Simulation summary

AlB₄NP₄ in R3m, at 20 GPa | HISS | calculated E_gap: 0.00 eV
Ta3C4 in Immm | BEEF-vdW | calculated E_gap: 0.00 eV
lanthanum lutetium phosphide (LaLuP₂) in R3̄m | WC | calculated E_gap: 0.00 eV
hafnium gallium nitride (Hf₂GaN) in R3̄m | DFT-PBEsol | calculated E_gap: 0.00 eV
SrPtBr6 in R-3 | DFT-PBEsol | calculated E_gap: 1.28 eV
MgPd₃ intermetallic in Pmmn, at 3 GPa | vdW-DF3-opt1 | calculated E_gap: 0.00 eV
SnTlSbBr₆ in P312, -3.6% biaxial strain in the (0001) plane, other dimensions held | DD-r2SCANH | calculated E_gap: 2.92 eV
lithium thulium sulfide (LiTmS₂) in R3̄m | LDA+U (remark: doubtful: the run may have ended in a false, metastable or unconverged electronic or spin state) | calculated E_gap: 0.00 eV
MoMnAs in P-43m | DFT-r2SCAN | calculated E_gap: 0.00 eV
HfSn4S4Se6 in P3m1 | HSE06+D3(BJ) | calculated E_gap: 1.23 eV
rubidium barium arsenide (RbBaAs) in P6̄2m | MS-B86bl | calculated E_gap: 0.64 eV
Pt₇Cu intermetallic in Fm3̄m | M06-SX | calculated E_gap: 0.00 eV
D019 SnNi₃, at 8 GPa | DFT-HSE06 | calculated E_gap: 0.00 eV; vs measured: SnNi3 (P63/mmc) at ambient pressure: band gap 0 eV (metallic, no gap)
ordered SnS₀.₂Te₀.₈ in Imm2, at 2 GPa | DFT-PBEsol | calculated E_gap: 0.00 eV
GdY3Ti4O12 in Pm | DFT-HSE06 (remark: not the ground state; doubtful) | calculated E_gap: 1.86 eV
NdZnIn₃ intermetallic in I4mm | PBEsol+U | calculated E_gap: 0.00 eV
Ba2ZrSTe2Se in Immm | DFT-HSE06 | calculated E_gap: 0.66 eV
Ag₂CuAl intermetallic in P4/mmm | HISS (remark: doubtful: it relaxed to a cell whose proportions differ from the given one's by over 8%) | calculated E_gap: 0.00 eV
zirconium platinum boride (Zr₂Pt₆B) in Fm3̄m, on the lattice of V2Pt6B | OFR2 | calculated E_gap: 0.00 eV
Ba₂Zn₇Tl intermetallic in P4̄m2 | DFT-PBEsol | calculated E_gap: 0.00 eV
Zn₂CdSeTe₂ in P3m1, -0.75% uniaxial strain along [11-20] | DFT-r2SCAN | calculated E_gap: 0.56 eV
ordered Mg₀.₁₂₅Zn₀.₈₇₅S₀.₈₇₅Se₀.₁₂₅ in P3m1, on the lattice of CdZn7S7Se | B3PW91 | calculated E_gap: 3.18 eV
rubidium sodium phosphide (RbNa₂P) in R3m | DFT (LDA) | calculated E_gap: 0.00 eV
Sc₃Au₂Ag intermetallic in P4/mmm | DFT-PBEsol | calculated E_gap: 0.00 eV